Computed values

Cs3AgTe (P63/m), -1% uniaxial strain along [0001] by r2SCAN => a-axis lattice constant 10.07 Å, c-axis lattice parameter 5.562 Å, theoretical density 4.307 g cm⁻³, mean NN distance 3.440 Å, shortest Cs nearest-neighbour distance 3.507 Å, longest Cs bond length in the first coordination shell 3.939 Å
YMoN3 (yttrium molybdenum nitride) (Ama2) by HSE06 => a-axis lattice constant 3.731 Å, lattice constant b 14.38 Å, c-axis lattice parameter 5.392 Å, theoretical density 5.209 g cm⁻³, mean NN distance 1.932 Å
CrCu3Se4 (P-43m) by r2SCAN => a-axis lattice constant 5.596 Å, theoretical density 5.292 g cm⁻³, mean NN distance 2.360 Å, average distance from Se to its 4 nearest neighbors 2.382 Å
LiYSTe (P3m1) by r2SCAN => a-axis lattice constant 4.223 Å, c-axis lattice parameter 6.909 Å, theoretical density 3.977 g cm⁻³, mean NN distance 2.573 Å, average distance from Y to its 3 nearest neighbors 2.728 Å
BaLuO6I (P312) by r2SCAN => a-axis lattice constant 5.549 Å, c-axis lattice parameter 5.579 Å, theoretical density 5.973 g cm⁻³, mean NN distance 2.017 Å
Pb2O3 (P21/c), at 8 GPa by r2SCAN => a-axis lattice constant 7.400 Å, lattice constant b 5.558 Å, c-axis lattice parameter 7.645 Å, theoretical density 10.63 g cm⁻³, mean NN distance 2.155 Å, shortest Pb nearest-neighbour distance 2.085 Å; vs measured: Pb2O3 (P21/c) at ambient pressure: density = 10.05 g/cm³ (298 K)
PbHfSe3 (lead hafnium selenide) (P-1) by r2SCAN => a-axis lattice constant 6.525 Å, lattice constant b 6.961 Å, c-axis lattice parameter 7.182 Å, theoretical density 7.214 g cm⁻³, mean NN distance 2.715 Å, average distance from Hf to its 6 nearest neighbors 2.680 Å
As4Se3 (R-3m), at 3 GPa by r2SCAN+D3(BJ) => a-axis lattice constant 3.731 Å, c-axis lattice parameter 37.00 Å, theoretical density 5.994 g cm⁻³, mean NN distance 2.595 Å, shortest Se nearest-neighbour distance 2.596 Å, longest Se bond length in the first coordination shell 2.754 Å
YC2 (yttrium carbide) (C2/m) by r2SCAN => a-axis lattice constant 5.164 Å, lattice constant b 5.081 Å, c-axis lattice parameter 6.136 Å, theoretical density 4.734 g cm⁻³, mean NN distance 1.688 Å, conventional unit cell angle β 100.2 degrees; vs measured: YC2 (I4/mmm): density = 4.58 g/cm³ (X-ray density)
In3Al2AsSb4 (R3m), +2% biaxial strain in the (10-10) plane by PBEsol => a-axis lattice constant 4.421 Å, c-axis lattice parameter 55.46 Å, theoretical density 5.011 g cm⁻³, mean NN distance 2.692 Å, shortest Al nearest-neighbour distance 2.484 Å, longest Al bond length in the first coordination shell 2.729 Å
ordered Sn0.25Si0.75 (Fmm2) by r2SCAN => a-axis lattice constant 4.023 Å, lattice constant b 9.639 Å, c-axis lattice parameter 10.18 Å, theoretical density 3.415 g cm⁻³, mean NN distance 2.418 Å
intermetallic Rh5Mg (Cmmm) by r2SCAN => a-axis lattice constant 3.815 Å, lattice constant b 11.66 Å, c-axis lattice parameter 3.797 Å, theoretical density 10.60 g cm⁻³, mean NN distance 2.666 Å
fergusonite LaNbO4 (C2/c), +2% biaxial strain in the (010) plane by r2SCAN => a-axis lattice constant 7.548 Å, lattice constant b 11.38 Å, c-axis lattice parameter 5.345 Å, theoretical density 5.714 g cm⁻³, mean NN distance 1.982 Å, shortest O nearest-neighbour distance 1.856 Å; vs measured: LaNbO4 (C2/c): a = 7.358, b = 11.538, c = 5.213 Å (single crystal, single-crystal X-ray diffraction, on the paper's own axes); unstrained LaNbO4 (monoclinic, C2/c): density = 5.906 g/cm³ (powder, X-ray density, XRD unit cell)
Cd4MgZnSe5Te (Cm), under biaxial strain of -2% in the (001) plane by HSE06 => a-axis lattice constant 15.70 Å, lattice constant b 4.231 Å, c-axis lattice parameter 10.51 Å, theoretical density 5.235 g cm⁻³, mean NN distance 2.577 Å, shortest Se nearest-neighbour distance 2.491 Å
intermetallic CrMn2Ni (P4/mmm) by r2SCAN (remark: doubtful) => a-axis lattice constant 3.000 Å, c-axis lattice parameter 5.815 Å, theoretical density 7.000 g cm⁻³, mean NN distance 2.557 Å, shortest Ni nearest-neighbour distance 2.542 Å, longest Ni bond length in the first coordination shell 3.000 Å
ordered Mg0.4Hg0.2Zn0.4O (R3m) by r2SCAN => a-axis lattice constant 3.266 Å, c-axis lattice parameter 41.42 Å, theoretical density 5.990 g cm⁻³, mean NN distance 1.983 Å, shortest O nearest-neighbour distance 1.928 Å, longest O bond length in the first coordination shell 2.233 Å
ordered Mg0.5Zn0.5S0.25Te0.75 (Pmm2), under uniaxial strain of +2% in the [100] direction by r2SCAN => a-axis lattice constant 4.373 Å, lattice constant b 8.695 Å, c-axis lattice parameter 6.015 Å, theoretical density 4.314 g cm⁻³, mean NN distance 2.554 Å, shortest S nearest-neighbour distance 2.453 Å
Zn6SeTe5 (Pmm2) by r2SCAN => a-axis lattice constant 4.275 Å, lattice constant b 12.83 Å, c-axis lattice parameter 6.025 Å, theoretical density 5.573 g cm⁻³, mean NN distance 2.584 Å
Sc3Cu3SiGe2 (P-62m) by r2SCAN => a-axis lattice constant 6.471 Å, c-axis lattice parameter 3.931 Å, theoretical density 5.811 g cm⁻³, mean NN distance 2.586 Å
SrInClBr2 (P2_1/m), under biaxial strain of -2.4% in the (001) plane by r2SCAN => a-axis lattice constant 7.536 Å, lattice constant b 4.601 Å, c-axis lattice parameter 9.726 Å, theoretical density 3.919 g cm⁻³, mean NN distance 3.023 Å, shortest Sr nearest-neighbour distance 2.918 Å
Hg2Zn3S5 (R3m) by HSE06 => a-axis lattice constant 3.961 Å, c-axis lattice parameter 49.13 Å, theoretical density 5.654 g cm⁻³, mean NN distance 2.389 Å, shortest S nearest-neighbour distance 2.335 Å, longest S bond length in the first coordination shell 2.526 Å
intermetallic MgNb2Ni3 (P4/mmm) by r2SCAN => a-axis lattice constant 2.765 Å, c-axis lattice parameter 10.90 Å, theoretical density 7.693 g cm⁻³, mean NN distance 2.659 Å, shortest Ni nearest-neighbour distance 2.639 Å, longest Ni bond length in the first coordination shell 2.765 Å
orthorhombic MgSiN2 (Pna21), -1.2% uniaxial strain along [100] by r2SCAN => a-axis lattice constant 5.209 Å, lattice constant b 6.489 Å, c-axis lattice parameter 4.988 Å, theoretical density 3.167 g cm⁻³, mean NN distance 1.820 Å, shortest N nearest-neighbour distance 1.732 Å; vs measured: MgSiN2 (Pna21): a = 5.282, b = 6.459, c = 4.986 Å (293 K, powder XRD, on the paper's own axes); unstrained MgSiN2 (Pna21): density = 3.12 g/cm³ (X-ray density, X-ray powder diffraction)
ordered GeS0.2Se0.2Te0.6 (Cm), under biaxial strain of +1% in the (001) plane by HSE06 => a-axis lattice constant 7.675 Å, lattice constant b 4.100 Å, c-axis lattice parameter 16.46 Å, theoretical density 5.525 g cm⁻³, mean NN distance 2.647 Å, shortest Te nearest-neighbour distance 2.787 Å